First-principles data

tetragonal rutile VO2 / MACE-MPA-0 (machine-learned potential) (remark: doubtful: it relaxed to a cell whose proportions differ from the given one's by over 8%) / mean atomic volume: 10.3 Å³ per atom; vs experiment: volume = 9.77 Å³/atom (diffraction)
B32 AlLi(110), 11.2 Å slab / PBEsol / surface energy per unit area: 0.82 J m⁻²
trigonal Zr2HfN3(10-10) (space group P-3m1), 8.3 Å slab / PBEsol / surface energy per unit area: 2.83 J m⁻²
10H-PbI2, sheet, number of layers: 2 / PBE+D3(BJ) / energy of cleavage: 0.20 J m⁻²
gamma-PbCsBr3 / HSE06@PBE / calculated Eg (direct): 3.826 eV
TiGeSi (space group F222), (110) surface, 6.3 Å film / LDA (remark: doubtful: it includes the strain energy of another functional's geometry) / surface energy per unit area: 1.85 J m⁻²
TaZrCN (space group P3m1) / SevenNet-l3i5 (machine-learned potential) / mean atomic volume: 12.3 Å³ per atom
orthorhombic W2Se3Te (space group Pmc21), sheet, number of layers: 2 / LDA / energy of cleavage: 0.35 J m⁻²
tetragonal GaLiNaH2 (space group I4mm), Ga-site Zn, 1/5 substitution / PBE+D4 (remark: doubtful: it includes the strain energy of another functional's geometry) / substitutional energy: 0.18 eV
trigonal TlKCl2(10-10) (space group P-3m1), 3.7 Å slab / PBE+D4 (remark: doubtful: it includes the strain energy of another functional's geometry) / surface energy per unit area: 0.23 J m⁻²
trigonal Ti2NCl (space group P-3m1) / PBEsol / D(E) averaged from about 0.2 eV below to about 0.2 eV above EF: 0.706 states/eV per atom / ⟨vF⟩: 1.974 10⁵ m/s / VRH shear modulus G: 72.61 GPa / VRH Young's modulus: 185.3 GPa / elastic tensor component C11: 280.4 GPa / elastic tensor component C12: 41.58 GPa
hexagonal Na6SiTe(11-20) (space group P-6m2), 10.6 Å slab / PET-OMat-S (machine-learned potential) / surface energy per unit area: 0.22 J m⁻²